Calculated properties

CaSb₂ (100) surface (Cmcm, No. 63), t_film = 4.6 Å | r²SCAN (remark: doubtful: it includes the strain energy of another functional's geometry) | specific surface energy: 0.5 J m-2
ordered Sn₀.₂₅Ge₀.₃₇₅Si₀.₃₇₅ (P1, No. 1), neutral silicon vacancy (site 3 of 3), 32-atom host supercell, chemical potentials taken from the elemental phases | GGA-PBE | E_f: 1.8 eV
CaF2-type CoSi₂ | GGA-PBE | density of states within about 0.4 eV of the Fermi energy: 0.343 states/eV per atom | Voigt–Reuss–Hill shear modulus: 74.04 GPa | Young's modulus (Voigt–Reuss–Hill average): 195.4 GPa | C11: 248.3 GPa | C12: 146.2 GPa | C44: 94.99 GPa; vs experiment: Young's modulus 160 GPa, C11 225 GPa (single crystal, 298 K, ultrasonic), C12 138 GPa (single crystal, 298 K, ultrasonic), C44 84 GPa (single crystal, 298 K, ultrasonic)
ordered CoGe₀.₁₂₅Si₀.₈₇₅ (R3, No. 146) | GGA-PBE | enthalpy of formation: -0.6 eV atom⁻¹
Hf₅C₂N₃ (C2/m, No. 12), oxygen-for-nitrogen substitution (site 1 of 2), 1 in every 9 substituted | GGA-PBEsol (remark: doubtful: it includes the strain energy of another functional's geometry) | substitution energy E_sub: -1.1 eV
trigonal Te (0001) surface, t_film = 7.9 Å | GGA-PBEsol | electron work function: 5.0 eV; vs experiment: Te (P3121): work function 4.8 eV (photoelectric)
SnC (P6₃mc, No. 186), bismuth-for-tin substitution (site 2 of 2), 1 in every 16 substituted | GGA-PBEsol | lattice parameter a: 3.576 Å | unit-cell edge length c: 11.69 Å | doped-site bond distance d_avg, averaged over the 4 nearest neighbours: 2.310 Å | per-atom volume change ΔV/V0: 1.718 %
CdCuSe₂ (112̄0) surface (R3m, No. 160), t_film = 6.0 Å | GGA-PBE (remark: doubtful: it includes the strain energy of another functional's geometry) | specific surface energy: 0.3 J m-2
ordered AlTe₀.₅Se₀.₅ (R3m, No. 160), ultrathin sheet, 1L | PET-OMat-S+D3(BJ) (machine-learned potential) | enthalpy of formation: -0.4 eV atom⁻¹
W, film, in (110) orientation,, ≈13 Å thick, W → Ag substitution at the outermost W sites | GGA-PBEsol | mean nearest-neighbour (NN) spacing: 2.708 Å | vertical distance between the top and bottom atoms: 11.30 Å | nearest-neighbour distance from a substitution site to the rest of the slab: 2.829 Å
ordered WS₁.₅Te₀.₅ (Pmc2₁, No. 26), ultrathin sheet, 1L | r2SCAN+D3(BJ) (remark: doubtful) | directionally averaged hole effective mass (harmonic mean): 2.833 mₑ
CeFeNiSi (Cmcm, No. 63) | GGA-PBE | enthalpy of formation: -0.6 eV atom⁻¹
MgAl₂ (Cmmm, No. 65), neutral boron in an interstitial position, supercell of 36 atoms, under magnesium-rich conditions | GGA-PBEsol (remark: doubtful: it includes the strain energy of another functional's geometry) | E_f: 1.0 eV
1T-SnSSe, ultrathin sheet, 1L | PBE+D3(BJ) | cleaving energy: 0.3 J m-2
NaScAg2As2 (P-62m), Zr substituting for Sc, 1 in 6 | GGA-PBE | computed E_gap (HOMO-LUMO): 0.000 eV | computed largest Eg near the Fermi energy: 0.203 eV
diamond-cubic Ge (111) surface (Fd3̄m, No. 227), 16.4 Å thick hydrogen-passivated film | GGA-PBEsol | CBM depth below vacuum: 4.1 eV
RhAl₃ (111) surface (Pm3̄m, No. 221), t_film = 6.7 Å | GGA-PBE | density of states within about 0.2 eV of the Fermi energy: 0.428 states/eV per atom
Pb₃C₂Ge (112̄0) surface (P3m1, No. 156), t_film = 6.0 Å | r²SCAN (remark: doubtful: it includes the strain energy of another functional's geometry) | specific surface energy: -0.2 J m-2
clinopyroxene MgGeO₃ | MACE-MPA-0 (machine-learned potential) | volume: 11 Å³ per atom; vs experiment: volume 10.88 Å³/atom (293 K, diffraction)
InAl3N4 (P3m1), (11-20) surface, 8.0 Å film | DFT-LDA | ionization energy: 5.6 eV
Sc3InN4 (Pmmm), O substituting for N (site 3 of 5), 1 in 16 | r²SCAN | computed largest Eg near the Fermi energy: 0.956 eV | computed E_gap (HOMO-LUMO): 0.000 eV
alpha-Si₃N₄, carbon-for-nitrogen substitution (site 1 of 4), 1 in every 16 substituted | PBE+D3 | total spin moment per cell: 1 μB | maximum local spin moment: 0.821 μB
ordered TiSi₀.₇₅Ge₀.₂₅ (Fmmm, No. 69), neutral titanium vacancy (site 2 of 2), 32-atom host supercell, chemical potentials taken from the elemental phases | LAK (remark: doubtful: it includes the strain energy of another functional's geometry) | E_f: 1.6 eV
zinc-blende GaP (F-43m), (110) surface, 13.5 Å film | GGA-PBEsol | specific surface energy: 0.9 J m-2; vs experiment: surface energy 1.5 J/m² (single crystal, (110) face, indentation bend fracture)